compound & space group & case & observed & method & remark & result \\
\hline
LiNbCl6 & R-3 & -2.4% uniaxial strain along [0001] & - & PBEsol & - & volume 22.7 Å³/atom \\
NiAs-type MoN & No. 194 & biaxially strained by -2.4% in the (10$\bar{1}$0) plane & - & PET-OMat-S (machine-learned potential) & - & energy relative to the unstrained cell 24.55 meV/atom; mean in-plane stress, positive in tension -16.53 GPa \\
Cu2O & Pn-3m & - & band gap = 2.02 eV & HSE06 & - & calculated smallest direct gap 1.985 eV \\
ordered InSb$_{0.75}$As$_{0.25}$ & No. 215 & - & - & RPBE & - & shear modulus (Hill average) 19.26 GPa; Young's modulus (Hill average) 49.07 GPa; elastic constant C11 54.14 GPa; elastic constant C12 27.15 GPa; elastic constant C44 24.44 GPa; Poisson's ratio (Hill average) 0.274 \\
Fe3Co2Pt & P2/m & - & - & revTPSS & - & magnetic moment 2.02 μB/atom \\
corundum-type Ga$_2$O$_3$ & - & under uniaxial strain of +2% in the [0001] direction & unstrained Ga2O3 (α, corundum, R-3c): band gap = 5.1 eV & r2SCAN & - & calculated band gap 3.31 eV \\
ordered Zr$_{0.5}$Ti$_{0.5}$O$_2$ & No. 7 & biaxially strained by -3.6% in the (010) plane & - & PBEsol & - & hole mass (harmonic mean over directions) 1.513 m_e \\
NbReS$_2$Se$_2$ & No. 160 & - & - & LDA (VWN) & doubtful: the average over energy may be far from the value at the Fermi level itself, and can even change the other way & density of states within about 0.2 eV of the Fermi level 0.665 states/eV per atom \\
Sn$_3$Ge$_2$Pb & No. 44 & - & - & PET-OMat-S (machine-learned potential) & - & lowest optical phonon at the zone centre (negative if imaginary) 27.87 cm⁻¹ \\
zinc-blende BP & No. 216 & - & volume = 11.68 Å³/atom (diffraction) & rSCAN & - & volume 11.6 Å³/atom \\
Pb$_6$S$_5$Se & No. 38 & external pressure of 1 GPa & - & TASK & - & calculated smallest direct gap 1.878 eV \\
LaTe & No. 194 & - & LaTe (Fm-3m): formation enthalpy = -279.2 kJ/mol (298 K, Knudsen effusion mass spectrometry) & PBE & - & formation energy -1.52 eV/atom \\